Calculated properties

Q: What does r2SCAN+rVV10 give for tetragonal LaRuAuGa2 (space group P4/nmm)?
A: The volume is 19.8 A^3/atom.

Q: What does r2SCAN+rVV10 give for orthorhombic TaNiB (space group Cmcm) (at a pressure of 2 GPa)?
A: The volume is 10.8 A^3/atom.

Task: estimate the LAK result for MgTaRh2 (space group Fm-3m).
Answer: volume 15.8 A^3/atom

Q: What does DFT-r2SCAN give for tetragonal PdCu2Al3 (space group P4/mmm) ((001) in-plane biaxial strain of -0.8%)?
A: The volume is 13.3 A^3/atom.

Q: What does DFT-PBEsol give for Ag8Cd (space group I4/mmm)?
A: The volume is 16.9 A^3/atom.

Task: estimate the DFT-PBEsol result for Cr3Al4 (space group I4/mmm) (-0.8% biaxial strain in the (001) plane).
Answer: volume 13.1 A^3/atom

Task: estimate the TM result for monoclinic MgWO4 (uniaxial [010] strain of -1%).
Answer: volume 10.9 A^3/atom
Measurements on unstrained MgWO4 (P2/c) find a volume of 11.00 Å³/atom (diffraction).

Task: estimate the MS0 result for tetragonal Y2ZrIr3 (space group P4/mmm).
Answer: volume 19.1 A^3/atom